LiAg$_2$Si in Fm-3m / DFT-r2SCAN / V/N 15.1 Å3/atom
KMnSe2 in I-4m2 / DFT-PBEsol / V/N 25.3 Å3/atom
Zr2TiRh9 in P-3m1 / GAM / V/N 15.3 Å3/atom
Ag (elemental silver) in Fm-3m / PET-OMAD-S (machine-learned potential) / V/N 16.6 Å3/atom [measured: volume = 17.05 Å³/atom (293 K, diffraction)]
SrCO$_3$ (strontium carbonate) in R3m, biaxially strained by -1.5% in the (11-20) plane / MACE-MPA-0 (machine-learned potential) / V/N 13.4 Å3/atom [measured: unstrained SrCO3 (Pnma): volume = 12.76 Å³/atom (diffraction)]
In$_5$Ga$_2$P$_5$As$_2$ in R3m, at 3 GPa / DFT-r2SCAN / V/N 23.9 Å3/atom
CuAu-type copper indium sulfide, biaxially strained by +1% in the (001) plane / HISS / V/N 21.4 Å3/atom [measured: unstrained CuInS2 (I-42d): volume = 21.20 Å³/atom (diffraction)]
Ti$_2$N (dititanium nitride) in R-3m / DFT-PBEsol / V/N 12.2 Å3/atom [measured: Ti2N (I41/amd): volume = 12.58 Å³/atom (diffraction)]
Hf$_3$Al$_2$B$_4$ in R32, -0.8% [1-100] uniaxial strain / BEEF-vdW / V/N 12.4 Å3/atom
Al$_4$BP$_5$ in R3m / DFT-PBEsol / V/N 18.7 Å3/atom
CsIn$_4$Cl$_5$ in I4/m / DFT-PBEsol / V/N 33.0 Å3/atom
monoclinic hafnium molybdate in C2/c, -1.5% [100] uniaxial strain / PET-OMat-S (machine-learned potential) / V/N 13.3 Å3/atom